Formula; Space group; System; Method; Remark; Result; experiment
CsAuTlIn3; Cmcm; -; r²SCAN+rVV10; -; formation energy per atom -0.17 eV per atom; -
KSr7V4O16TeBr (0 0 1) surface; P1; -; DFT (r2SCAN); -; surface energy per unit area 0.12 J/m^2; -
CsLa3SnTe3 (01-18) surface; R3m; -; DFT (r2SCAN); may be polar; surface energy per unit area 0.40 J/m^2; -
Cu16Zn7GeSi8Te16S16; P2; -; r²SCANh; -; "computed band gap in the presence of spin-orbit coupling 1.56 eV; density 5.08 g/cm^3; decomposition energy ΔEd (compound minus competing phases) 63 meV/atom"; -
orthorhombic CaZrO3; Pnma; -; DFT (r2SCAN); -; formation energy per atom -3.60 eV per atom; formation enthalpy -1765.2 kJ/mol (298 K)
BaCa2Zn3Te2O12; I41/acd; -; a hybrid's calculation of manganese's light (HSE06 ΔSCF on r²SCAN+U's structure, scaled to measurement); -; Eem(Mn²⁺) 2.28 eV; -
Ir2W3O12; Cmm2; (010) surface; DFT (r2SCAN); -; r2SCAN molecular adsorption energy of CO2 -0.83 eV; -
Hf8In4N5; P-3m1; -; DFT (r2SCAN); -; "density 11.92 g/cm^3; decomposition energy ΔEd (compound minus competing phases) 14 meV/atom; cohesive energy 6.21 eV per atom; electronic DOS g(EF) 0.27 per eV per atom"; -
KZr6AlSi9Te2; P-4m2; -; r²SCAN+rVV10; -; bulk modulus 93 GPa; -
NbRe; Pm-3m; -; DFT (r2SCAN); -; "density 14.28 g/cm^3; decomposition energy ΔEd (compound minus competing phases) -83 meV/atom; cohesive energy 7.25 eV per atom; electronic DOS g(EF) 0.22 per eV per atom"; Nb0.5Re0.5 (alloy, σ, P42/mnm): density 14.4 g/cm³
Pd4Be3Si; Fd-3m; -; DFT (r2SCAN); -; cell volume per atom 11.8 Å³/atom; -
Rb2MgH4; Pnma; -; DFT (r2SCAN); -; cell volume per atom 20.5 Å³/atom; -
Ni2GaSb (0 1 0) surface; Cmcm; -; RPBE; -; RPBE-calculated carbon adsorption energy ΔE_C* 3.31 eV; -
ZrSn3O8; Cmmm; -; DFT (r2SCAN); -; "density 6.47 g/cm^3; decomposition energy ΔEd (compound minus competing phases) 36 meV/atom; cohesive energy 5.48 eV per atom"; -
Y8Si5; I4/mcm; -; DFT (r2SCAN); -; "density 4.50 g/cm^3; decomposition energy ΔEd (compound minus competing phases) 53 meV/atom; cohesive energy 5.07 eV per atom; electronic DOS g(EF) 0.82 per eV per atom"; -
Ni7Pt4Te; P4/mmm; -; DFT (r2SCAN); -; net magnetic moment μ 0.41 μ_B/atom; -
CaMgCu2Al2 (2 2 1) surface; Cmmm; -; DFT (PBEsol); -; electron work function 3.74 eV; -
SrCa2SnTe4; I4/mmm; -; r²SCAN+rVV10; -; formation energy per atom -1.52 eV per atom; -
Ba2Nd2Cd2H; I4/mmm; -; r²SCAN+rVV10; -; cell volume per atom 32.4 Å³/atom; -
NaBa31Ti7PN32; P1; -; r²SCANh; -; cell volume per atom 20.9 Å³/atom; -
Pt6GaO8 (1 1 1) surface; Fm-3m; slab: large; the study of adsorption in BEEF-vdW (on RPBE's structures); -; σ(E_ads) of OH from the BEEF-vdW ensemble 0.14 eV; -
Pb14GdAgS16; R-3m; -; hybrid DFT (HSE06); -; computed energy gap 0.85 eV; -
KZnF3; P63/mmc; -; DFT (r2SCAN); -; "weighted surface energy γ̄ (Wulff shape) 0.61 J/m^2; Wulff area ratio A_{hkl}/A_total for the dominant form 49 %; flatness of the Wulff polyhedron 1; elongation of the equilibrium crystal habit 1.7; Wulff crystal sphericity 0.90; E_form (5 nm NP) -2.745 eV per atom"; -
Ruddlesden-Popper Sr2TiO4; -; -; r²SCAN for the defects, against the other code's G0W0 band edges; -; n-type doping limit below the G0W0 CBM -1.23 eV; -